Simulation summary

formula & symmetry & functional & computed energy gap [eV] & expt. \\
\hline
Rb4Zr3Se14 & C2/c & HSE06 hybrid DFT & 2.22 & - \\
orthorhombic Na3VO4 & Pmn2_1 & HSE06 hybrid DFT & 5.75 & - \\
wurtzite-derived MgGeN2 & - & HSE06 hybrid DFT & 4.14 & MgGeN2 (Pna21): band gap = 4.28 eV (film, optical transmittance) \\
trigonal Zr3PdPt2Sn3 & P3m1 & r²SCAN+rVV10 & 0.92 & - \\
trigonal ordered K0.5Li0.5CdBi & P-3m1 & HSE06 hybrid DFT & 0.00 & - \\
triclinic CuNbOCl4 & P1 & r²SCAN+rVV10 & 1.52 & - \\
monoclinic ThSe2 & P2_1/m & HSE06 hybrid DFT & 0.88 & - \\
Rb2LiAlF6 & R-3m & r2SCAN meta-GGA & 8.41 & - \\